zinc blende LiBr by PBE0 (remark: doubtful: it includes the strain energy of another functional's geometry) -> energy relative to the rocksalt structure -19.74 meV/atom
TiMoCo6 [P-6m2], +2.4% biaxial strain in the (0001) plane, other dimensions held by DFT (r2SCAN) -> mean distance to the nearest neighbour 2.482 Å, shortest distance from Mo to its first shell of neighbours 2.546 Å, longest distance from Mo to its first shell of neighbours 2.579 Å
Pb2SrIrO6 [Fm-3m] by r2SCAN+rVV10 -> density of states within about 0.2 eV of the Fermi level 0.591 states/eV per atom
CdSn2MgO4 [Imm2, No. 44] by DFT (PBE) -> formation energy -1.4 eV per atom
B12GeC2 [Cm, No. 8], -2.4% [001] uniaxial strain by DFT (PBE) -> theoretical smallest direct gap 2.733 eV
Sn3Ge2Si [Cm], -1.2% uniaxial strain along [100] by DFT (r2SCAN) -> longest distance from Si to its first shell of neighbours 2.611 Å, mean transverse strain 0.232 %
Cs2NaCrF6 [Fm-3m] by PBE+U -> magnetic moment 0.3 μB per atom
HfPtSi [F-43m, No. 216], +3% [001] uniaxial strain, lateral dimensions fixed by HSE06@PBE -> theoretical smallest direct gap 2.472 eV
Au4InSn [R3, No. 146] by DFT (PBE) -> density of states within about 0.2 eV of the Fermi level 0.290 states/eV per atom
Ga3PAs2 [Cm], +1% uniaxial strain along [010] by DFT (PBE) -> lowest optical phonon at the zone centre (negative if imaginary) 65.10 cm⁻¹
Sn2TeS [P4/mmm], on the lattice of Pb2TeS by DFT (PBEsol) -> elastic constant C44 15.63 GPa, Poisson's ratio (Hill average) 0.215, longitudinal speed of sound in a polycrystal 3.626 km/s, transverse speed of sound in a polycrystal 2.184 km/s, elastic Debye temperature 230.5 K
FeCoSi4 [R-3m], +2.4% biaxial strain in the (0001) plane, other dimensions held by MACE-MPA-0 (machine-learned potential) -> energy relative to the unstrained cell 16.50 meV/atom, mean in-plane stress, positive in tension 7.921 GPa
YTaO4 [P21, No. 4], ε_biax = -2% in the (001) plane by DFT (PBEsol) -> volume 11 Å³ per atom; vs observed: unstrained YTaO4 (P2/c): volume = 12.25 Å³/atom (diffraction)
rock salt YAs by DFT (r2SCAN) -> density of states within about 0.2 eV of the Fermi level 0.077 states/eV per atom, shear modulus (Hill average) 57.45 GPa, Young's modulus (Hill average) 139.7 GPa, elastic constant C11 190.1 GPa, elastic constant C12 27.67 GPa, elastic constant C44 45.44 GPa
white tin (Sn) by GFN1-xTB (tight binding) -> volume 22 Å³ per atom; vs observed: volume = 27.05 Å³/atom (diffraction)
InGa2AlSe6 [R3, No. 146] by DFT-LDA -> density 5.821 g/cm³, mean distance to the nearest neighbour 2.521 Å, lattice constant a 6.516 Å, lattice constant c 17.57 Å, mean distance from the Se site to its first shell of neighbours 2.581 Å
InGaO3 [R3c, No. 161] by DFT (PBEsol) -> elastic constant C33 236.8 GPa, elastic constant C44 66.11 GPa
TiSiO4 [F-43m, No. 216], P = 2 GPa by DFT (PBEsol) -> static dielectric constant 5; vs observed: Ti0.5Si0.5O2 (alloy): static permittivity = 23 (sol-gel film calcined at 600 C, 0.5 kHz to 13 MHz, approximate)
ZrTiO4 [Pmn21], -1.5% biaxial strain in the (001) plane by PET-OMat-S (machine-learned potential) -> energy relative to the unstrained cell 4.777 meV/atom, mean in-plane stress, positive in tension -4.370 GPa
RbAuSe [Cmcm, No. 63], +4.5% [001]/[010] shear strain by GW (G₀W₀@PBE) -> theoretical band gap 2.9 eV
ZrPtS4 [P2/m, No. 10], lattice fixed to that of TiPtS4 by PBE+D3(BJ) -> lowest optical phonon at the zone centre (negative if imaginary) -122.9 cm⁻¹
GaAlSb2 [Cm, No. 8], +6.75% [100]/[010] shear strain by RPBE (remark: doubtful) -> electron effective mass 0.04 electron masses
cubic LaTiO3 by PET-MAD-S 1.6 (machine-learned potential) -> volume 12 Å³ per atom; vs observed: volume = 12.05 Å³/atom (diffraction)
SnMoS2Se2 [P-6m2, No. 187], ε_biax = +2% in the (0001) plane by rev-vdW-DF2 -> lattice constant a 3.530 Å, lattice constant c 12.23 Å, density 5.497 g/cm³, mean distance to the nearest neighbour 2.602 Å, shortest distance from Sn to its first shell of neighbours 2.611 Å, longest distance from Sn to its first shell of neighbours 2.611 Å